DFT results

Measurements on unstrained Mg2SiO4 (forsterite, Pnma) find a band gap of 7.8 eV. With DSH, we obtain for Mg2SiO4 (P-3m1) (+0.5% biaxial strain in the (0001) plane) a calculated direct band gap of 8.768 eV.

In the lab, unstrained LiNbO3 (R3c) shows a smallest direct gap of 3.9 eV (single crystal, 298 K, direct transition). With DFT (LDA), we obtain for ilmenite-type LiNbO3 (R-3, #148) ((11-20)-plane biaxial strain: -2%) a calculated direct band gap of 3.931 eV.

Measurements on NO2 (P21/c) find a volume of 13.54 Å³/atom (228 K, diffraction). With optB86b-vdW, we obtain for NO2 (P-1, #2) a V/N of 12.8 Å^3/atom.

With SevenNet-l3i5 (machine-learned potential), we obtain for TaHf2MoCo2 (Fmm2, #42) an enthalpy of formation of -0.27 eV atom⁻¹.